| Compound | Space group | experiment | Method | Average volume per atom [Å³ per atom] |
|---|---|---|---|---|
| TiSi2 | Fm-3m | TiSi2 (Fddd): volume = 14.14 Å³/atom (diffraction) | DFT (r2SCAN) | 17.4 |